DFT results

DFT-PBE gives WTaC₂ (Pmm2, #25) a calculated band gap of 0.0 eV.
DFT-PBEsol predicts that NiAs-type IrSn has a calculated band gap of 0.0 eV.
DFT-PBEsol gives LiC (Immm, #71) (-0.8% biaxial strain in the (001) plane) a calculated band gap of 3.1 eV.
DFT-r2SCAN gives Mg₈SnSi₃ (Pm-3m, #221) (remark: doubtful: the gap is so narrow that the bands may be crossed or inverted) a calculated band gap of 0.1 eV.
DFT-r2SCAN gives NiAl (nickel monoaluminide) (P-6m2, #187) (on the lattice of AgAl) a calculated band gap of 0.0 eV. Measurements on unstrained NiAl (CsCl structure, Pm-3m) find a band gap of 0 eV (metallic, no gap).
GW (G0W0 from PBE) predicts that antifluorite sodium selenide (at 2 GPa) has a calculated band gap of 3.9 eV.
DFT-r2SCAN gives rutile tin dioxide (P4₂/mnm, #136) (-1% biaxial strain in the (001) plane) a calculated band gap of 1.8 eV. When unstrained SnO2 (rutile, P42/mnm) is measured, the band gap is 3.5 eV.
DFT-HSE06 gives antifluorite lithium oxide (+1.5% shear strain between [001] and [110]) a calculated band gap of 6.6 eV. In the lab, unstrained Li2O (Fm-3m) shows an optical gap of 6.6 eV (optical absorption).
revTPSS predicts that niobium iron antimonide half-Heusler has a calculated band gap of 0.6 eV. In experiments on it, the band gap is 0.51 eV (at an unstated temperature, from high-temperature transport measurements).
HSE06@PBE predicts that griceite (lithium fluoride) (at 6 GPa) has a calculated band gap of 12.1 eV. When LiF (Fm-3m) at ambient pressure is measured, the band gap is 14.0 eV.
GLLB-SC gives HgZn₂S₃ (I-4m2, #119) a calculated band gap of 2.0 eV.
DFT-PBE predicts that cubic lead fluoride has a calculated band gap of 4.4 eV. Experiment gives PbF2 (Fm-3m) a band gap of 5.0 eV (CaF2 type, approximate).